Simulation summary

Q: What does DFT-PBEsol give for YHfPt4Ge2 in P-6m2?
A: The intrinsic resistivity at 300 K is 15.0 uOhm cm.

Q: What does DFT (r2SCAN) give for CuHf2Sb3 in P-4m2?
A: The mean atomic volume is 21.7 Å³/atom.
When it is measured, the volume is 22.03 Å³/atom (diffraction).